DFT results

Within r2SCAN meta-GGA, D022 NbPd3 (I4/mmm) (at 2 GPa) is found to have a lattice constant a of 3.893 Å, a lattice constant c of 8.004 Å, a density of 11.28 g/cm³, a mean distance to the nearest neighbour of 2.753 Å, a shortest distance from Pd to its first shell of neighbours of 2.753 Å and a longest distance from Pd to its first shell of neighbours of 2.792 Å. In the lab, NbPd3 (I4/mmm) at ambient pressure shows a = 3.895, c = 7.913 Å (diffraction). Within HSE06+D3, ordered GaTe₀.₁₂₅Se₀.₅S₀.₃₇₅ (P3m1) (at 1 GPa) is found to have a lattice constant a of 3.714 Å, a lattice constant c of 31.60 Å, a density of 4.828 g/cm³, a mean distance to the nearest neighbour of 2.418 Å, a shortest distance from S to its first shell of neighbours of 2.366 Å and a longest distance from S to its first shell of neighbours of 2.366 Å. C₁₄H₁₆Cl₂N₂O₆ (P1̄) (at 2 GPa) was studied in r2SCAN+D3(BJ), where its lattice constant a equals 4.823 Å, its lattice constant b equals 6.725 Å, its lattice constant c equals 11.45 Å, its density equals 1.864 g/cm³, its mean distance to the nearest neighbour equals 1.161 Å and its shortest distance from N to its first shell of neighbours equals 1.018 Å. Experiment gives C14H16Cl2N2O6 (P-1) a = 4.966, b = 7.477, c = 11.845 Å (single crystal, 180 K, single-crystal X-ray diffraction, on the paper's own axes). Within HSE06 hybrid DFT, Ge₆SSe₃Te₂ (P3m1) is found to have a lattice constant a of 3.988 Å, a lattice constant c of 21.02 Å, a density of 5.507 g/cm³, a mean distance to the nearest neighbour of 2.678 Å and a shortest distance from Ge to its first shell of neighbours of 2.577 Å. AsSbSeTe2 (C2) (at 1 GPa) was studied in DFT (PBEsol), where its lattice constant a equals 10.21 Å, its lattice constant b equals 7.716 Å, its lattice constant c equals 7.155 Å, its density equals 6.493 g/cm³, its mean distance to the nearest neighbour equals 2.625 Å and its shortest distance from Se to its first shell of neighbours equals 2.429 Å. Ti8Co3Cu5 (P4mm) was studied in r2SCAN meta-GGA, where its lattice constant a equals 4.324 Å, its lattice constant c equals 11.91 Å, its density equals 6.545 g/cm³ and its mean distance to the nearest neighbour equals 2.560 Å. Within r2SCAN meta-GGA, Nb₄Co₃Ni₃Cu₂ (Pm) is found to have a lattice constant a of 4.779 Å, a lattice constant b of 7.674 Å, a lattice constant c of 4.803 Å, a density of 9.238 g/cm³, a mean distance to the nearest neighbour of 2.477 Å and a β of the conventional cell of 119.7 °. GaAl₅P₅As (P3m1) (-1.2% biaxial strain in the (0001) plane) was studied in HSE06 hybrid DFT, where its lattice constant a equals 3.844 Å, its lattice constant c equals 19.18 Å, its density equals 2.938 g/cm³, its mean distance to the nearest neighbour equals 2.363 Å, its shortest distance from Ga to its first shell of neighbours equals 2.358 Å and its longest distance from Ga to its first shell of neighbours equals 2.448 Å. Ba₂AgAuIn (Imm2) was studied in r2SCAN meta-GGA, where its lattice constant a equals 4.836 Å, its lattice constant b equals 9.923 Å, its lattice constant c equals 6.483 Å, its density equals 7.412 g/cm³, its mean distance to the nearest neighbour equals 3.144 Å and its longest distance from Ag to its first shell of neighbours equals 2.989 Å. Within HSE06 hybrid DFT, ordered BaGeAs₀.₅P₁.₅ (C2) (-0.8% uniaxial strain along [001]) is found to have a lattice constant a of 10.75 Å, a lattice constant b of 7.237 Å, a lattice constant c of 7.215 Å, a density of 4.621 g/cm³, a mean distance to the nearest neighbour of 2.558 Å and a shortest distance from P to its first shell of neighbours of 2.316 Å. Within r2SCAN meta-GGA, B19 TiPt (Pmma) (+1% biaxial strain in the (100) plane) is found to have a lattice constant a of 4.566 Å, a lattice constant b of 2.791 Å, a lattice constant c of 4.905 Å, a density of 12.91 g/cm³, a mean distance to the nearest neighbour of 2.732 Å and a shortest distance from Pt to its first shell of neighbours of 2.732 Å. In the lab, TiPt (Pmma) shows a = 4.59 Å (powder, X-ray diffraction, on the paper's own axes). 2H-NbSe₂ (P6₃/mmc) (-1% uniaxial strain along [11-20]) was studied in r2SCAN+D3(BJ), where its lattice constant a equals 3.459 Å, its lattice constant c equals 12.92 Å, its density equals 6.264 g/cm³, its mean distance to the nearest neighbour equals 2.593 Å, its shortest distance from Se to its first shell of neighbours equals 2.593 Å and its longest distance from Se to its first shell of neighbours equals 2.601 Å. Experimentally, unstrained NbSe2 (P63/mmc) has a = 3.442, c = 12.547 Å and a density of 6.3 g/cm³. Within DFT (PBEsol), ordered In₀.₇₅Ga₀.₂₅As₀.₂₅Sb₀.₇₅ (R3m) (-1.6% biaxial strain in the (10-10) plane) is found to have a lattice constant a of 4.491 Å, a lattice constant c of 43.11 Å, a density of 5.738 g/cm³, a mean distance to the nearest neighbour of 2.669 Å, a shortest distance from As to its first shell of neighbours of 2.613 Å and a longest distance from As to its first shell of neighbours of 2.695 Å. TlNiAlF₆ (P312) (+3.6% biaxial strain in the (0001) plane) was studied in HSE06 hybrid DFT, where its lattice constant a equals 5.346 Å, its lattice constant c equals 5.955 Å, its density equals 4.551 g/cm³, its mean distance to the nearest neighbour equals 1.974 Å, its shortest distance from F to its first shell of neighbours equals 1.837 Å and its longest distance from F to its first shell of neighbours equals 2.059 Å. Within HSE06 hybrid DFT, Tl₂ZnF₄ (I4/mmm) (-1% biaxial strain in the (001) plane) is found to have a lattice constant a of 4.108 Å, a lattice constant c of 14.41 Å, a density of 7.511 g/cm³, a mean distance to the nearest neighbour of 2.285 Å, a shortest distance from Tl to its first shell of neighbours of 2.907 Å and a longest distance from Tl to its first shell of neighbours of 3.059 Å. In the lab, unstrained Tl2ZnF4 (K2NiF4 type, I4/mmm) shows a = 4.105, c = 14.1 Å. ordered ScTa₀.₅Nb₀.₅O₄ (Pnc2) (at 12 GPa) was studied in DFT (PBEsol), where its lattice constant a equals 4.930 Å, its lattice constant b equals 4.423 Å, its lattice constant c equals 11.93 Å, its density equals 6.276 g/cm³ and its mean distance to the nearest neighbour equals 1.941 Å.